Compound; Symmetry; System; Theory; Remark; Resistivity from phonons at 300 K (in the basal plane) [μΩ cm]; Resistivity from phonons at 300 K (along c) [μΩ cm]; Electron-phonon coupling constant λ; Electrons' mean free path at 300 K [nm]; experimental value
AlHfNi₆; P4/mmm; -; r2SCAN; -; 17.45; 19.89; 0.131; 14.52; -
NbTiN; P31m; on the lattice of NbVN; r2SCAN; doubtful; 56.33; 46.78; 0.253; 6.430; -
AgAl₂CaGa; I4mm; -; r2SCAN; -; 11.42; 15.14; 0.314; 13.00; -
GaIr₂SiSr₂; P4mm; in the unit cell of Sr₂Ir₂GaGe; PBEsol; -; 33.37; 23.38; 0.250; 7.670; -
ordered Hf₀.₅Zr₀.₅Rh₃; P4/mmm; -; r2SCAN; -; 11.52; 11.15; 0.329; 8.586; -
CGaNbTi; P3̄m1; -; r2SCAN; -; 22.88; 146.8; 0.273; 8.014; -
PtRh₂Zn; I4/mmm; -; r2SCAN; -; 51.29; 54.87; 0.422; 4.617; -
LaSi₃Zr; P6₃/mmc; in the unit cell of LaTaSi₃; PBEsol; -; 23.33; 24.37; 0.215; 12.96; -
Lu₃N₄Zr₂; P3̄m1; in the unit cell of Y₃Zr₂N₄; PBEsol; -; 45.12; 99.93; 0.500; 3.742; -
C₃GeSi₄; P4̄3m; +3% (001) biaxial strain, out-of-plane dimension fixed; PBEsol; doubtful; 45.15; 50.00; 0.199; 14.61; -
AlNbW; I4mm; in the unit cell of VWAl; r2SCAN; -; 35.68; 28.43; 0.451; 4.939; -
Cu₄KS₃; P4/mmm; -; r2SCAN; doubtful; 55.75; 312.3; 0.269; 4.009; resistivity 120 μΩ cm (single crystal, in the basal plane, 295 K, dc four-probe), resistivity 250 μΩ cm (298 K)
GeNiPd; P4/nmm; uniaxially strained by +1% along [001]; r2SCAN; -; 12.03; 12.53; 0.126; 25.34; -
ordered Hf₀.₅Ti₀.₅B₂; P6/mmm; 2/2 SL; r2SCAN; -; 5.874; 8.181; 0.137; 37.39; -
ThCr2Si2-type Co₂Si₂Sr; -; -; r2SCAN; -; 17.85; 11.99; 0.179; 13.70; -
ordered MoGe₀.₅Si₁.₅; P4/nmm; -; r2SCAN; -; 20.53; 14.19; 0.088; 35.55; -